We ran r2SCAN meta-GGA on Ti2Sn3 (Cmce) and found that its volume is 20.9 Å³/atom.

We ran r2SCAN meta-GGA on Na$_{2}$Zn$_{2}$O$_{3}$ (#14) and found that its density is 4.20 g/cm³, its energy above competing phases is 6 meV/atom and its cohesive energy is 3.52 eV/atom.

We ran r2SCAN meta-GGA on the (10$\bar{1}$3) face of AlB2-type magnesium diboride and found that its surface energy is 2.00 J/m2.

We ran our DFT code (PBEsol) on TiN: the TiN(001) surface with 2 O, 1 W and 3 H added, structure 8e690c and found that its energy from the start is -9.19 eV.

When ZnTe with a CdTe content of 45%, doped with 10^20.7 Li atoms/cm³ and 10^19.5 S atoms/cm³, after growth at 1000 °C with anion share 1 is calculated with our DFT code (r2SCAN), the log10 of the holes per cm³ is 20.43, the log10 of the compensating charge per cm³ is 19.48, the log10 of the solubility per cm³ is 21.00 and the supersaturation is -0.0614 eV.

When MgHgGeS$_{4}$ (#82) is calculated with r2SCAN meta-GGA, the volume is 23.4 Å³/atom.

When the (110) face of ThNH (#216) is calculated with r2SCAN+rVV10, the surface energy is 1.44 J/m2.

When Os3Sn/Os(0001) at +1% strain, 25 °C, 1000 Pa is calculated with our DFT code (PBE), the barrier of O + H is 1.55 eV and the barrier of OH + H is 0.89 eV.

We ran r2SCAN meta-GGA on LaPdGe$_{2}$ (#63) and found that its formation energy is -0.89 eV/atom.

We ran r2SCAN+rVV10 on the (0001) face of LiRaPt$_{2}$Al$_{2}$ (#164) and found that its work function is 1.88 eV.

When MoS$_{3}$Cl (#5) is calculated with r2SCAN+D4, the formation energy is -0.58 eV/atom.

When the (001) face of CaAcTeI$_{3}$ (#11) is calculated with r2SCAN+rVV10, the ionization potential is 6.29 eV.

In experiments on PbBiO2I (alloy, I4/mmm), the band gap is 2.2 eV (absorption edge in diffuse reflectance at ambient pressure). We ran rev-vdW-DF2 on PbBiO2I (I4mm) and found that its calculated band gap is 1.73 eV.

We ran r2SCAN+rVV10 on Pb2OS (C2/c) and found that its magnetic moment is 0.00 μB/atom.

As measured, ReO3 (Pm-3m) has a band gap of 0 eV (a metal, no gap). We ran r2SCAN meta-GGA on cubic rhenium(VI) oxide and found that its calculated band gap is 0.00 eV.

When CuI:Li (20% CuBr, [Li] = 10^16.5 cm⁻³, growth temperature 280 °C, anion share 1) is calculated with HSE (33% exact exchange) defect energies in mass action, the log10 of the holes per cm³ is 20.61 and the log10 of the compensating charge per cm³ is 12.23.

We ran VASP (PBEsol, Makov-Payne) on HfO$_{2}$ with a vacant four-coordinated site next to tantalum and strontium under Δμ(O) = −1.8 eV conditions and found that its depth of the first electron is 1.23 eV, its optical depth of the first electron is 2.41 eV and its correlation energy U is 0.272 eV.

When K$_{3}$Lu$_{2}$Cu$_{3}$S$_{6}$ (#12) (element: Cu, temperature: 600, vacancies: 0) is calculated with PET-MAD corrected by r2SCAN, by classical dynamics, the log tracer diffusion coefficient of Cu (or its upper limit) at 600 K in the perfect crystal is -5.32 log₁₀ of cm²/s, the log10 of Cu's ionic conductivity (or its upper limit) at 600 K in the perfect crystal, in dynamics under a potential corrected by DFT is -0.42 S/cm and the activation energy of Cu's diffusion in the perfect crystal, in dynamics under a potential corrected by DFT is 0.17 eV.

We ran r2SCAN energies of spin-polarised determinants on ClV⁺ in 3C-SiC with side Sn and back Sn at (0, +2, −2)% strain and found that its zero-spin state above the triplet is 0.087 eV.

When diamond (C) doped with boron to 10^20.15 cm⁻³ at a growth temperature of 1700 °C is calculated with our DFT code (r2SCAN), the log10 of the holes per cm³ is 20.15, the log10 of the solubility per cm³ is 20.28 and the supersaturation is -0.108 eV.

We ran PET-MAD, on structures that it relaxed and DFT didn't on the (100) face of TiMoRu$_{2}$As$_{2}$ (#11) (remark: on (100), nearest to Mo) and found that its barrier to splitting gaseous N2 by a learned potential, which relaxed the structures is 2.32 eV, its barrier to splitting adsorbed N2 by a learned potential, which relaxed the structures is 2.87 eV, its transition-state energy for splitting N2 by a learned potential, which relaxed the structures is 2.32 eV and its energy of N2's fragments side by side by a learned potential, which relaxed the structures is 1.15 eV.

We ran r2SCAN+rVV10 on Sr$_{8}$(CN$_{2}$)Te$_{7}$ (#166) and found that its calculated least direct gap is 2.17 eV.

We ran r2SCAN+rVV10 on K2Pt(NO2)3Cl3 (P21/m) and found that its magnetic moment is 0.00 μB/atom.

We ran r2SCAN+rVV10 on the (103) surface of CaNiSiH (Pnma) (no spin) and found that its work function is 3.49 eV.